Within GGA-PBEsol, monoclinic NaPS2 (space group Cc) is found to have a harmonic average of the effective mass of holes over crystal directions of 1.093 m0, a maximum zone-centre vibrational frequency of the computational cell of 520.8 cm^-1, a G_VRH of 7.79 GPa, a Hill-averaged Young's modulus of 20.51 GPa, a Poisson's ratio (Hill) of 0.317 and a polycrystalline longitudinal sound velocity of 3.643 km s⁻¹.

tetragonal Co2CaSi2 (space group I4/mmm) (biaxially strained by -2.4% in the (001) plane) was studied in PET-MAD-S 1.6 (machine-learned potential), where its lowest q = 0 optical phonon frequency ν_opt (minus sign if imaginary) equals 220.2 cm^-1.

trigonal Mg2H2O3 (space group P-3m1) (uniaxially strained by -3% along [11-20], zero transverse strain) was studied in r2SCAN+D3(BJ), where its lowest q = 0 optical phonon frequency ν_opt (minus sign if imaginary) equals 153.9 cm^-1.

Cd3Ga3Sb3SeS2 (space group Cm) was studied in GGA-PBEsol (remark: doubtful: it relaxed to a cell whose proportions differ from the given one's by over 8%), where its atomic volume equals 27.2 A^3/atom.

RuRhZnSn (space group F-43m) was studied in optB88-vdW, where its average DOS within approximately ±0.2 eV of the Fermi level equals 0.339 states/eV per atom and its average band velocity magnitude at EF equals 6.829 10⁵ m/s.

Within DFT-LDA, rhombohedral Cu3NiMg2 (space group R-3m) is found to have an average DOS within approximately ±0.2 eV of the Fermi level of 0.341 states/eV per atom.

Li2RhO2F (space group P-3m1) was studied in r2SCAN50, where its computed direct band gap equals 7.574 eV.

monoclinic SnSi3Ge3C (space group Cm) was studied in GGA-PBEsol, where its atomic volume equals 19.4 A^3/atom.

tetragonal Ta2Ge (space group I4/mmm) (lattice parameters set to Ta2Sn values) was studied in SOGGA, where its average DOS within approximately ±0.2 eV of the Fermi level equals 0.486 states/eV per atom and its average band velocity magnitude at EF equals 5.141 10⁵ m/s.

Within PET-OMAD-S (machine-learned potential), monoclinic PbSnSi2CGe3 (space group Cm) is found to have a S-wave velocity of the polycrystalline material of 2.373 km s⁻¹ and an elastic-constant Debye temperature TD of 282.2 K.

Experiment gives ZrSi2 (Cmcm) a resistivity of 35 μΩ cm (295 K). Experiment gives ZrSi2 (phase not stated) a resistivity of 35 μΩ cm (single crystal, high-purity bulk). Within r²SCAN, hexagonal ZrSi2 (zirconium disilicide) (space group P6_222) is found to have an e-ph resistivity at room temperature (I ∥ ab) of 23.36 μΩ-cm, a c-axis electron-phonon resistivity at room temperature of 32.63 μΩ-cm, an electron-phonon coupling constant λ of 0.534 and a mean free path of electrons at room temperature of 5.658 nm.

Within HSE, Zr2Cr3Ir (space group R-3m) is found to have an average DOS within approximately ±0.2 eV of the Fermi level of 0.702 states/eV per atom.

TiNbNi2Zn2 (space group P-3m1) was studied in GGA-PBEsol, where its atomic volume equals 13.1 A^3/atom.

NbV3C4 (space group Pm-3m) was studied in HSE, where its ΔHf equals -0.51 eV per atom.

Within PBEsol+DMFT, rhombohedral Ni3CoAgNb (space group R3m) is found to have a largest local d moment surviving at long times in the paramagnet of 0.302 μ_B, a max. instantaneous d moment of 1.766 μ_B and a mass enhancement m*/m of 1.544.

rhombohedral ordered Zn0.2Cd0.8S0.4Se0.6 (space group R3m) (biaxially strained by -2% in the (0001) plane) was studied in r²SCAN (remark: without LO-TO splitting), where its ω_max(Γ) equals 302 cm^-1.

Within r²SCAN, Ga3AlPAs3 (space group Pmm2) (+3% biaxial strain in the (001) plane, other dimensions held) is found to have an average distance from each atom to its closest neighbor of 2.474 Å, a smallest first-neighbour distance of gallium of 2.447 Å and a maximum first-shell bond length around gallium of 2.497 Å.

trigonal InSrSiH (space group P3m1) was studied in MACE-MPA-0 (machine-learned potential), where its lowest q = 0 optical phonon frequency ν_opt (minus sign if imaginary) equals 107.5 cm^-1.

Within HSE, rhombohedral Al3FeTaZr (space group R3m) is found to have a ΔHf of -0.40 eV per atom.

Within GGA-PBEsol, orthorhombic Pb4ZnSSe4 (space group Imm2) is found to have a ΔHf of -0.47 eV per atom.

Within GGA-PBEsol, tetragonal Li4OBr2 (space group I4/mmm) is found to have a lowest q = 0 optical phonon frequency ν_opt (minus sign if imaginary) of 88.53 cm^-1, a one-third of the trace of the high-frequency dielectric tensor of 3.581, a n∞ (orientational average) of 1.892 and a birefringence Δn (ne − no) of 0.001.

Within r²SCAN, trigonal ordered Cd0.75Hg0.25S0.5Te0.5 (space group P3m1) (+2% uniaxial strain parallel to [0001]) is found to have a lowest q = 0 optical phonon frequency ν_opt (minus sign if imaginary) of 19.58 cm^-1.

Within GGA-PBEsol, tetragonal PdHfAg (space group P4/nmm) is found to have a G_VRH of 47.06 GPa, a Hill-averaged Young's modulus of 127.0 GPa, a second-order elastic constant C11 of 165.3 GPa, a second-order elastic constant C12 of 138.9 GPa, a second-order elastic constant C13 of 117.9 GPa and a second-order elastic constant C33 of 179.1 GPa.

Al2Ga4PAs5 (space group Pmm2) was studied in r²SCAN, where its ΔHf equals -0.52 eV per atom.